Computed values

| Crystal | Space group | System | Method | Remark | Result | experiment |
|---|---|---|---|---|---|---|
| Na4IrO4 | I4/m | -3.6% uniaxial strain along [110], other dimensions held | PBE | - | net magnetization 0.3 μB per atom | - |
| Ge3SiC2 | P3m1 | at 0.5 GPa | PBEsol | - | DOS within ~0.2 eV of EF 0.297 states/eV per atom | - |
| Ti4Cr4CN7 | Amm2 | - | BLYP | - | DOS within ~0.4 eV of EF 0.411 states/eV per atom; spin polarization near the Fermi level 4.02 % | - |
| orthorhombic Fe7Pt8Ni | Cmmm | (001) in-plane biaxial strain of -3%, no out-of-plane cell relaxation | EAM (force field) | - | E_strain 34.91 meV per atom; average in-plane normal stress (+ tensile, − compressive) -15.33 GPa | - |
| tetragonal MnCuCo2Pt2Ni2 | P4/mmm | - | r2SCAN | - | net magnetization 1.2 μB per atom | - |
| orthorhombic FeS2 | - | - | HSE06 | - | theoretical E_gap 2.0 eV | - |
| hexagonal AgYO2 | P63/mmc | - | mBJ | - | theoretical Eg^dir 3.953 eV | - |
| trigonal Al8P2Bi3Sb3 | P3m1 | - | LDA | - | theoretical E_gap 0.0 eV | - |
| cubic BaSrTi2O6 | Fm-3m | lattice fixed to that of BaSrZr2O6 | PBEsol | - | theoretical Eg^dir 1.496 eV | BaSrTi2O6 (alloy, Pm-3m): smallest direct gap 3.96 eV (film, optical transmittance) |
| trigonal ordered MoS1.5Te0.5 | P3m1 | - | PBE+D3(BJ) | - | volume 19 Å³ per atom | - |
| hexagonal AgRu | P-6m2 | - | PBEsol | - | formation energy per atom 0.6 eV atom⁻¹ | - |
| La2SSe2 | P-6m2 | -2.4% biaxial strain in the (10-10) plane | HSE06@PBE | - | theoretical Eg^dir 2.405 eV | - |
| cubic GeHfO3 | Pm-3m | lattice fixed to that of GeTiO3 | LDA | - | theoretical Eg^dir 1.672 eV | - |
| CeYCo6B4 | P6/mmm | +3% biaxial strain in the (0001) plane | PBEsol | - | a-axis lattice constant 5.104 angstrom; cell length c 5.807 angstrom; density ρ 7.932 g/cc; average nearest-neighbor distance ⟨dNN⟩ 2.207 angstrom; minimum first-shell distance around Y 2.903 angstrom; longest Y–X distance (X = first-shell neighbor) 2.947 angstrom | - |
| orthorhombic PbGe3O8 | Cmmm | - | revPBE | without LO-TO splitting | maximum zone-center phonon frequency (no LO-TO splitting) 717 cm⁻¹ | - |
| hexagonal TiCoSi | P-62m | - | LDA | - | DOS within ~0.2 eV of EF 0.722 states/eV per atom | - |
| cinnabar-type HgSe | P3221 | - | r2SCAN | - | electron band mass 0.54 m_0 | HgSe (zinc blende, F-43m): electron mass 0.03 m_e |
| rhombohedral Zr3Mo3Bi2 | R32 | -1% biaxial strain parallel to (0001) | PBE | doubtful | DOS within ~0.2 eV of EF 0.615 states/eV per atom | - |
| B4 MgO | - | +2% biaxial strain parallel to (11-20) | PET-OMat-S (machine-learned potential) | - | E_strain 5.094 meV per atom; average in-plane normal stress (+ tensile, − compressive) 3.468 GPa | - |
| orthorhombic GeBi2S2Te2 | Imm2 | - | PET-OMat-S (machine-learned potential) | - | formation energy per atom -0.1 eV atom⁻¹ | - |
| NbMo | P2/m | - | r2SCAN | - | DOS within ~0.2 eV of EF 0.605 states/eV per atom | - |
| double perovskite Ba2CaIrO6 | - | - | WC | not the ground state | largest local magnetic moment (spin contribution) 1.170 μ_B | - |
| tetragonal Ba2Bi | I4/mmm | - | PBE+D3(BJ) | - | volume 44 Å³ per atom | - |
| rhombohedral GdYAs2 | R-3m | - | PET-OMat-S (machine-learned potential) | - | min. optical phonon freq. at Γ (imag. as negative) 104.1 cm⁻¹ | - |